{"formula": "Ti4WZn3", "sg": "P4/mmm, no. 123", "xc": "DFT (PBEsol)", "elastic constant C33 [GPa]": 168.9, "elastic constant C44 [GPa]": 86.35, "Poisson's ratio (Hill average)": 0.307, "longitudinal speed of sound in a polycrystal [km/s]": 5.301, "transverse speed of sound in a polycrystal [km/s]": 2.796, "elastic Debye temperature [K]": 375.9}
{"formula": "Rh2In3", "sg": "P-3m1, no. 164", "xc": "DFT (PBEsol)", "elastic constant C33 [GPa]": 243.9, "elastic constant C44 [GPa]": 38.85, "Drude plasma energy (mean over directions) [eV]": 5.461, "Drude plasma energy (in the basal plane) [eV]": 5.663, "Drude plasma energy (along c) [eV]": 5.032, "resistivity times mean free path, ρλ (mean over directions) [10⁻¹⁶ Ω m²]": 10.01}
{"formula": "Pd2Zn3", "sg": "R-3m, no. 166", "xc": "DFT (PBEsol)", "elastic constant C33 [GPa]": 218.2, "elastic constant C44 [GPa]": 39.94, "Poisson's ratio (Hill average)": 0.367, "longitudinal speed of sound in a polycrystal [km/s]": 4.511, "transverse speed of sound in a polycrystal [km/s]": 2.067, "elastic Debye temperature [K]": 288.9}
{"formula": "GeTiO3", "sg": "R-3", "xc": "DFT (PBEsol)", "elastic constant C33 [GPa]": 17.06, "elastic constant C44 [GPa]": 2.11, "Poisson's ratio (Hill average)": 0.270}
{"formula": "AgInSe2", "sg": "P3m1", "xc": "DFT (PBEsol)", "elastic constant C33 [GPa]": 74.14, "elastic constant C44 [GPa]": 8.48, "Poisson's ratio (Hill average)": 0.408, "longitudinal speed of sound in a polycrystal [km/s]": 3.340, "transverse speed of sound in a polycrystal [km/s]": 1.319, "elastic Debye temperature [K]": 147.3, "expt.": "AgInSe2 (chalcopyrite, I-42d): Debye temperature 138 K (single crystal); AgInSe2 (tetragonal chalcopyrite, I-42d): longitudinal speed of sound 3.296 km/s (ceramic, ultrasonic resonance interference), transverse speed of sound 1.515 km/s (ceramic, ultrasonic resonance interference)"}
{"formula": "Nb3Mo2Ru", "sg": "P4/mmm, no. 123", "xc": "DFT (PBEsol)", "elastic constant C33 [GPa]": 412.7, "elastic constant C44 [GPa]": 57.45, "Drude plasma energy (mean over directions) [eV]": 5.851, "Drude plasma energy (in the basal plane) [eV]": 6.224, "Drude plasma energy (along c) [eV]": 5.023, "resistivity times mean free path, ρλ (mean over directions) [10⁻¹⁶ Ω m²]": 8.082}
{"formula": "ordered Mg1.5Zn0.5SnO4", "sg": "R-3m, no. 166", "xc": "DFT (PBEsol)", "elastic constant C33 [GPa]": 272.6, "elastic constant C44 [GPa]": 52.49, "Poisson's ratio (Hill average)": 0.324, "longitudinal speed of sound in a polycrystal [km/s]": 6.695, "transverse speed of sound in a polycrystal [km/s]": 3.417, "elastic Debye temperature [K]": 507.1}
{"formula": "Os3As2", "sg": "P-3m1, no. 164", "xc": "optB88-vdW", "elastic constant C33 [GPa]": 248.8, "elastic constant C44 [GPa]": 73.92, "Poisson's ratio (Hill average)": 0.370, "longitudinal speed of sound in a polycrystal [km/s]": 4.420, "transverse speed of sound in a polycrystal [km/s]": 2.008, "elastic Debye temperature [K]": 267.3}
{"formula": "CaAg2Sn3", "sg": "P6/mmm", "xc": "DFT (PBEsol)", "elastic constant C33 [GPa]": 125.5, "elastic constant C44 [GPa]": 5.98, "Poisson's ratio (Hill average)": 0.433, "longitudinal speed of sound in a polycrystal [km/s]": 3.178, "transverse speed of sound in a polycrystal [km/s]": 1.089, "elastic Debye temperature [K]": 125.8}
{"formula": "MgPt2Al", "sg": "P4/mmm, no. 123", "xc": "r2SCAN meta-GGA", "elastic constant C33 [GPa]": 226.7, "elastic constant C44 [GPa]": 91.76, "Poisson's ratio (Hill average)": 0.311, "longitudinal speed of sound in a polycrystal [km/s]": 4.722, "transverse speed of sound in a polycrystal [km/s]": 2.475, "elastic Debye temperature [K]": 336.1}
{"formula": "Zr4AuZn3", "sg": "P4/mmm, no. 123", "xc": "DFT (PBEsol)", "elastic constant C33 [GPa]": 144.8, "elastic constant C44 [GPa]": 65.42, "Poisson's ratio (Hill average)": 0.369, "longitudinal speed of sound in a polycrystal [km/s]": 4.454, "transverse speed of sound in a polycrystal [km/s]": 2.027, "elastic Debye temperature [K]": 258.6}
{"formula": "ordered MgSe0.5Te0.5", "sg": "P3m1, no. 156", "xc": "DFT (PBEsol)", "elastic constant C33 [GPa]": 60.43, "elastic constant C44 [GPa]": 11.34, "Poisson's ratio (Hill average)": 0.360, "longitudinal speed of sound in a polycrystal [km/s]": 4.014, "transverse speed of sound in a polycrystal [km/s]": 1.877, "elastic Debye temperature [K]": 203.4}
{"formula": "Ga2S2Te", "sg": "I41md", "xc": "DFT (PBEsol)", "elastic constant C33 [GPa]": 52.10, "elastic constant C44 [GPa]": 21.59, "Poisson's ratio (Hill average)": 0.210, "longitudinal speed of sound in a polycrystal [km/s]": 3.527, "transverse speed of sound in a polycrystal [km/s]": 2.138, "elastic Debye temperature [K]": 240.2}
{"formula": "La3As2Bi", "sg": "P-3m1, no. 164", "xc": "DFT (PBEsol)", "elastic constant C33 [GPa]": 96.00, "elastic constant C44 [GPa]": 53.29, "Poisson's ratio (Hill average)": 0.270, "longitudinal speed of sound in a polycrystal [km/s]": 3.979, "transverse speed of sound in a polycrystal [km/s]": 2.235, "elastic Debye temperature [K]": 236.8}
{"formula": "Mg2CuGaS4", "sg": "I-42m, no. 121", "xc": "r2SCAN meta-GGA", "elastic constant C33 [GPa]": 96.94, "elastic constant C44 [GPa]": 35.56, "Poisson's ratio (Hill average)": 0.332, "longitudinal speed of sound in a polycrystal [km/s]": 5.827, "transverse speed of sound in a polycrystal [km/s]": 2.920, "elastic Debye temperature [K]": 356.0}
{"formula": "MgNiP", "sg": "P4/nmm, no. 129", "xc": "DFT-LDA", "elastic constant C33 [GPa]": 215.0, "elastic constant C44 [GPa]": 66.90, "Poisson's ratio (Hill average)": 0.285, "longitudinal speed of sound in a polycrystal [km/s]": 6.615, "transverse speed of sound in a polycrystal [km/s]": 3.627, "elastic Debye temperature [K]": 505.6}